First-principles data

Q: What does r2SCAN+D3(BJ)-ATM give for Hf3SSe5 (space group Cm)?
A: The theoretical band gap is 0.68 eV.

Task: estimate the AM05 result for the (001) surface of TiO2 (space group Pnma) (18.1 Å film).
Answer: theoretical band gap 2.41 eV
In experiments on bulk TiO2 (phase not stated), the band gap is 3.2 eV (bulk).

Task: estimate the GGA-PBEsol result for fluorite CdF2(1 1 1) surface (9.5-Å-thick slab).
Answer: theoretical band gap 2.98 eV
When bulk CdF2 (Fm-3m) is measured, the band gap is 7.8 eV (an indirect gap, at an unstated temperature).

Q: What does GGA-PBE give for GaAlSb2(11-20) surface (space group P3m1) (4.3-Å-thick slab)?
A: The theoretical band gap is 1.40 eV.

Q: What does RPBE give for FeNiB2(1 1 0) surface (space group Amm2) (6.2-Å-thick slab)?
A: The theoretical band gap is 0.00 eV.

Q: What does GLLB-SC give for a two-dimensional (2D) nanosheet of 3R-MoS2 (1L)?
A: The theoretical band gap is 2.43 eV.

Q: What does HSE give for zinc-blende ZnSe(1 1 0) surface (8.1-Å-thick slab)?
A: The theoretical band gap is 2.90 eV.
In experiments on bulk ZnSe (cubic, F-43m), the band gap is 2.8 eV.

Task: estimate the HSE03 result for GeSi2N4(0 1 0) surface (space group P21/m) (4.4-Å-thick slab).
Answer: theoretical band gap 1.53 eV

Q: What does GGA-PBE give for LiNbO3-type LiTaO3(11-20) surface (7.7-Å-thick slab)?
A: The theoretical band gap is 3.11 eV.
Experimentally, bulk LiTaO3 (R3c) has a band gap of 4.64 eV (optical absorption edge).

Task: estimate the r²SCAN result for TiGe(0001) surface (space group P63/mmc) (10.1-Å-thick slab) (remark: doubtful: so small a gap may close between the k-points).
Answer: theoretical band gap 0.10 eV

Q: What does GGA-PBE give for NiCuAl(1 0 0) surface (space group Imm2) (6.8-Å-thick slab)?
A: The theoretical band gap is 0.00 eV.

Q: What does HSE06@PBE give for LiNbS3(11-20) surface (space group R-3) (12.3-Å-thick slab)?
A: The theoretical band gap is 2.03 eV.

Task: estimate the MS2 result for the (100) surface of HfSnO4 (space group Cmmm) (13.5 Å film).
Answer: theoretical band gap 1.74 eV

Q: What does PBE0@PBE give for MgCdSSe(11-20) surface (space group P3m1) (6.2-Å-thick slab)?
A: The theoretical band gap is 3.88 eV.

Q: What does PBEsol0 give for Sc3In2GaN6 (space group P3m1)?
A: The theoretical band gap is 2.54 eV.

Task: estimate the HSE06@PBE result for In3GaP2As2 (space group Cm).
Answer: theoretical band gap 0.87 eV

Task: estimate the HSE06@PBE result for GeC3 (space group P-4m2).
Answer: theoretical band gap 2.27 eV

Q: What does GGA-PBE give for a slab model of the (100) surface of HfO2 (t ≈ 10 Å, outermost O atoms replaced with S)?
A: The theoretical band gap is 1.52 eV.

Q: What does r²SCAN give for FeCu5PtNi (space group Amm2)?
A: The theoretical band gap is 0.00 eV.

Q: What does HSE give for the (111) surface of cubic Ag2O (space group Pn-3m) (8.1 Å film)?
A: The theoretical band gap is 1.53 eV.
When bulk Ag2O (Pn-3m) is measured, the band gap is 1.2 eV (300 K).

Q: What does GGA-PBE give for rhombohedral NiS?
A: The theoretical band gap is 0.00 eV.
In the lab, NiS (hexagonal NiAs-type, low-temperature phase, P63/mmc) shows a band gap of 0.15 eV (single crystal, optical reflectivity).

Q: What does HSE06@PBE give for c-BN?
A: The theoretical band gap is 5.85 eV.
Experimentally, it has a band gap of 6.4 eV (cubic).

Task: estimate the rSCAN result for SnSi2C3 (space group Imm2).
Answer: theoretical band gap 1.41 eV

Task: estimate the r2SCAN+rVV10 result for Co3Ge2(11-20) surface (space group P-6m2) (7.9-Å-thick slab).
Answer: theoretical band gap 0.00 eV

Task: estimate the GGA-PBE result for corundum-type In2O3(0001) surface (4.9-Å-thick slab).
Answer: theoretical band gap 1.19 eV
Measurements on bulk In2O3 (corundum (α), R-3c) find an optical gap of 3.7 eV.

Task: estimate the HSE06@PBE result for a slab model of the (110) surface of PbSnTe2 (around 10 Å thick, {100} surface in the parent cubic setting, substitutional Ge on the outermost Sn sites).
Answer: theoretical band gap 0.64 eV

Q: What does GGA-PBE give for the (110) surface of rock-salt TiC (space group Fm-3m) (19.9 Å film)?
A: The theoretical band gap is 0.00 eV.

Q: What does HSE06@PBE give for LiAlS2(11-20) surface (space group P3m1) (11.3-Å-thick slab)?
A: The theoretical band gap is 3.50 eV.

Q: What does HSE06@PBE give for Ga2Al3Sb5(0 1 0) surface (space group Cm) (4.4-Å-thick slab)?
A: The theoretical band gap is 1.77 eV.

Q: What does DFT-LDA give for a two-dimensional (2D) nanosheet of MoSSe (space group P-3m1) (2 layers thick)?
A: The theoretical band gap is 1.16 eV.
In the lab, MoSSe (Janus 1H monolayer, P3m1) shows an optical gap of 1.75 eV (monolayer, 77 K, photoluminescence).

Task: estimate the HSE result for ScGaN2 (space group R-3m).
Answer: theoretical band gap 2.68 eV

Q: What does vdW-DF2 give for C54 TiGe2(0 1 0) surface (space group Fddd) (8.5-Å-thick slab)?
A: The theoretical band gap is 0.00 eV.
Experimentally, bulk TiGe2 (Fddd) has a band gap of 0 eV (metallic, no gap).